Simulation summary

r2SCAN+D3(BJ) gives Zn3Sn2CaO6 [No. 99] a V/N of 15.6 A^3/atom. rSCAN gives IrReMoGe [No. 216] a V/N of 14.7 A^3/atom. SevenNet-l3i5 (machine-learned potential) gives AlIn2ScN4 [No. 123] a V/N of 11.8 A^3/atom. PET-MAD-S 1.6+D3(BJ) (machine-learned potential) gives Zn3Be2Te5 [No. 160] a V/N of 25.7 A^3/atom. vdW-DF-C09 gives MnCaF6 [No. 225] a V/N of 16.5 A^3/atom. PET-OMAD-S (machine-learned potential) predicts that LaSO [No. 64] (biaxially strained by -1.2% in the (010) plane) has a V/N of 19.0 A^3/atom. When unstrained LaSO (Cmce) is measured, the volume is 19.43 Å³/atom (diffraction). r2SCAN+SOC predicts that Pt4VSi5 [No. 156] (biaxially strained by +0.8% in the (0001) plane) has a V/N of 16.2 A^3/atom. DFT-r2SCAN predicts that Ag2LiPt9 [No. 164] (biaxially strained by +0.8% in the (0001) plane) has a V/N of 15.4 A^3/atom. MACE-MPA-0 (machine-learned potential) gives Nb3Si2 [No. 127] (at p = 10 GPa) a V/N of 15.1 A^3/atom. DFT-PBEsol gives SnCd2La5 [No. 140] (biaxially strained by -2.4% in the (001) plane) a V/N of 29.8 A^3/atom. MACE-MPA-0 (machine-learned potential) predicts that CuTa [No. 129] has a V/N of 15.2 A^3/atom. DFT-r2SCAN gives TiMnF6 [No. 225] a V/N of 15.6 A^3/atom. r2SCAN+D3(BJ) gives C6Cl2As2S4 [No. 14] a V/N of 20.6 A^3/atom. DFT-PBEsol predicts that Ru3CoW [No. 8] has a V/N of 13.2 A^3/atom. HSEsol predicts that AuCo3Ca2 [No. 166] has a V/N of 17.6 A^3/atom. DFT-PBEsol gives Sc4SbS2 [No. 63] (biaxially strained by -1.5% in the (001) plane) a V/N of 19.4 A^3/atom. MEAM (force field) gives Cu2Ni7 [No. 162] a V/N of 11.1 A^3/atom. MACE-MPA-0 (machine-learned potential) gives GaY2CdO [No. 123] a V/N of 20.3 A^3/atom. DFT-r2SCAN predicts that Cu3Ni12Co [No. 123] has a V/N of 10.7 A^3/atom. DFT-PBEsol gives Cd2NF [No. 227] a V/N of 14.4 A^3/atom. SevenNet-0 (machine-learned potential) gives double perovskite OsLa2LiO6 a V/N of 12.9 A^3/atom. DFT-r2SCAN predicts that SnHgCuAgTe4 [No. 82] (uniaxial strain ∥ [100]: +3%) has a V/N of 32.2 A^3/atom. DFT-r2SCAN predicts that Al3NiPt2 [No. 72] has a V/N of 16.4 A^3/atom. DFT-r2SCAN gives AlTiO3 [No. 62] (biaxially strained by +3% in the (001) plane) a V/N of 9.3 A^3/atom.